{"compound": "AgHC2O2", "space_group": "P21/c", "method": "r2SCAN+rVV10", "D_calc [g/cm^3]": 4.26, "energy relative to competing phases [meV/atom]": 265, "cohesive energy per atom [eV/atom]": 4.96}
{"compound": "(211) In2TeSe2 surface", "space_group": "I41md", "method": "DFT (r2SCAN)", "surface energy per unit area [J m⁻²]": 0.41}
{"compound": "Hg4CdTe5", "space_group": "I-4m2", "method": "hybrid DFT (HSE06)", "computed direct band gap [eV]": 0.23, "computed Eg (with SOC) [eV]": 0.00, "measured": "Hg0.8Cd0.2Te (alloy, F-43m): band gap 0.16 eV (298 K, optical absorption)"}
{"compound": "Sr-åkermanite (Sr2MgSi2O7)", "space_group": "P-421m", "method": "DFT (r2SCAN)", "clamped-ion permittivity ε∞ computed with the r2SCAN functional": 2.72}
{"compound": "Y2FeCrO6", "space_group": "P21/c", "method": "r2SCANh", "ΔEf [eV/atom]": -3.08}
{"compound": "SrCuO2(O2)", "space_group": "P-1", "method": "r2SCAN+U+rVV10", "bulk modulus B0 [GPa]": 65}
{"compound": "Hg7Cd4PdTe8S4", "space_group": "P1", "method": "r2SCAN+rVV10", "shear modulus G [GPa]": 12, "elastic modulus [GPa]": 33}
{"compound": "anduoite (ruthenium diarsenide)", "method": "hybrid DFT (HSE06)", "computed direct band gap [eV]": 1.55, "computed Eg (with SOC) [eV]": 0.97, "measured": "band gap 0.69 eV (powder, temperature-dependent resistivity)"}
{"compound": "Ca7CuNb8F48", "space_group": "P-1", "method": "DFT (r2SCAN)", "shear modulus G [GPa]": 8, "elastic modulus [GPa]": 14}
{"compound": "Sm4Cu5P7", "space_group": "I-42m", "method": "DFT (r2SCAN)", "ΔEf [eV/atom]": -0.92}
{"compound": "Ba2PbTeO6", "space_group": "C2/m", "method": "hybrid DFT (HSE06)", "computed energy gap [eV]": 3.10}
{"compound": "orthorhombic tin tungstate", "system": "Al interstitial", "method": "the study of a defect (r2SCAN, against HSE06's band edges)", "E_f(defect) at EF = (EV + EC)/2 for the most favorable chemical potentials [eV]": 1.32, "midgap interstitial formation energy E_form relative to the elemental phase [eV]": -2.76}